Computed values

Q: What does PET-OMat-S (machine-learned potential) give for cubic lead telluride (PbTe) (Fm-3m, no. 225) (at 4 GPa)?
A: The volume is 32.5 Å³/atom.
When PbTe (Fm-3m) at ambient pressure is measured, the volume is 33.60 Å³/atom (diffraction).

Q: What does GFN1-xTB (tight binding) give for GeSi3 (P3m1)?
A: The lowest optical phonon at the zone centre (negative if imaginary) is 76.41 cm⁻¹.

Q: What does DFT (r2SCAN) give for trigonal MoReSTe3 (P3m1, no. 156) (remark: doubtful: it includes the strain energy of another functional's geometry)?
A: The formation energy is -0.14 eV/atom.

Task: estimate the DFT (LDA) result for orthorhombic NiPtV (Imm2, no. 44).
Answer: density of states within about 0.2 eV of the Fermi level 0.789 states/eV per atom and mean Fermi velocity 3.635 10⁵ m/s